According to DFT-r2SCAN, Mg2 Nb2 O7 (space group No. 12) has an electron effective mass m* along a direction tilted 3° from the reciprocal axis a* of 1.4 m_e, an effective electron mass at 3° to the c direction of 2.5 m_e and an electron effective mass along the b axis of 5.3 m_e.
According to DFT-r2SCAN, Co1 Ti1 Zr4 (space group No. 124) has an electronic density of states at the Fermi level N(E$_F$) of 0.94 per eV per atom.
According to DFT-r2SCAN, Bi2 O6 Sr1 (space group No. 193) has a principal EFG component V$_{zz}$ at the Sr site of -3.69 ×10²¹ V/m², a Sr quadrupolar asymmetry parameter η$_Q$ of 0.00, an unsigned quadrupole coupling constant (QCC) of Sr of 27.2 MHz, a Sr NQR frequency ν$_{NQR}$ (highest line) of 4.54 MHz, a principal EFG component V$_{zz}$ at the Bi site of 11.1 ×10²¹ V/m² and a Bi quadrupolar asymmetry parameter η$_Q$ of 0.00.
According to DFT-r2SCAN, In3 Ni1 Ru2 Sc3 (space group No. 189) has an Im ε$_{inter}$ at ħω = 3 eV of 15 and an Im ε$_{inter}$ at ħω = 5 eV of 7.3.
According to DFT-r2SCAN, Cu1 In2 Mg8 (space group No. 71) has a ⟨V$_{Bader}$⟩(Mg) of 9.0 Å3, a ⟨V$_{Bader}$⟩(Cu) of 52.5 Å3 and a ⟨V$_{Bader}$⟩(In) of 55.3 Å3.
As measured, ZnSb (Pbca) has a bulk modulus of 54.75 GPa (single crystal, 300 K, Hill average of ultrasonic elastic constants). At the r2SCAN+rVV10 level, ZnSb (zinc monoantimonide) (space group No. 14) shows a B$_0$ of 51 GPa.
At the DFT-r2SCAN level, Au1 Pt1 Sr2 (space group No. 11) shows a formation energy per atom of -0.88 eV atom⁻¹.
At the DFT-r2SCAN level, PbCuF6 (space group P-1) shows a m$_e$* at 5° from the ab-plane normal of 1.4 m_e, an electron effective mass at 10° from the b axis of 1.8 m_e and an effective mass of electrons at an angle of 18° to the crystallographic a axis of 2.1 m_e.